Simulation summary

rhombohedral antimony selenobromide (R3m, no. 160) / PET-OMat-S+D3(BJ) (machine-learned potential) / cell volume per atom 29.8 Å³ per atom
monoclinic indium aluminum gallium sulfide (In₂AlGaS₄) (C2, no. 5) / DFT (PBEsol) / cell volume per atom 25.8 Å³ per atom
trigonal chromium oxide (Cr₆O) (P-31m, no. 162) / hybrid DFT (HSE06) / cell volume per atom 10.5 Å³ per atom
cubic cesium thallium indium fluoride (Cs₂TlInF₆) (Fm-3m, no. 225) / DFT (r2SCAN) / cell volume per atom 21.1 Å³ per atom
tetragonal silver mercury lead telluride (Ag₂HgPbTe₄) (I-42m, no. 121) / SevenNet-l3i5 (machine-learned potential) / cell volume per atom 36.4 Å³ per atom
rock salt yttrium antimonide / LAK / cell volume per atom 31.1 Å³ per atom; vs expt.: volume 29.28 Å³/atom (diffraction)
ceria (cerium dioxide), +0.8% uniaxial strain along [110] / PET-OMat-S (machine-learned potential) / cell volume per atom 13.6 Å³ per atom; vs expt.: unstrained CeO2 (Fm-3m): volume 13.20 Å³/atom (diffraction)
tetragonal zinc telluride (I4/m, no. 87) / DFT (r2SCAN) / cell volume per atom 34.0 Å³ per atom; vs expt.: ZnTe (F-43m): volume 28.08 Å³/atom (diffraction)
TiRhAs (F-43m), +2% uniaxial strain along [111] / MACE-MPA-0 (machine-learned potential) / cell volume per atom 17.4 Å³ per atom; vs expt.: unstrained TiRhAs (Pnma): volume 14.88 Å³/atom (diffraction)
orthorhombic Cd₂Mg₂S₃Se (Pmm2, no. 25) / PET-OMat-S (machine-learned potential) / cell volume per atom 20.2 Å³ per atom
Ti2Ni5Pd (C222) / DFT-LDA / cell volume per atom 11.6 Å³ per atom
Ag2BiGaSe4 (I-4) / PBE0 / cell volume per atom 28.5 Å³ per atom
YInSe2 (R3m) / DFT (PBEsol) (remark: doubtful: it relaxed to a cell whose proportions differ from the given one's by over 8%) / cell volume per atom 27.3 Å³ per atom
cubic GeO₈PbZn₄ (F-43m, no. 216) / PET-MAD-S 1.6 (machine-learned potential) / cell volume per atom 11.3 Å³ per atom
tetragonal calcium tungstate (I4₁/a, no. 88) / PET-OMAD-S (machine-learned potential) / cell volume per atom 12.8 Å³ per atom; vs expt.: volume 13.02 Å³/atom (298 K, diffraction)
orthorhombic CHf₂NTi₂ (Cmmm, no. 65) / OFR2 / cell volume per atom 14.1 Å³ per atom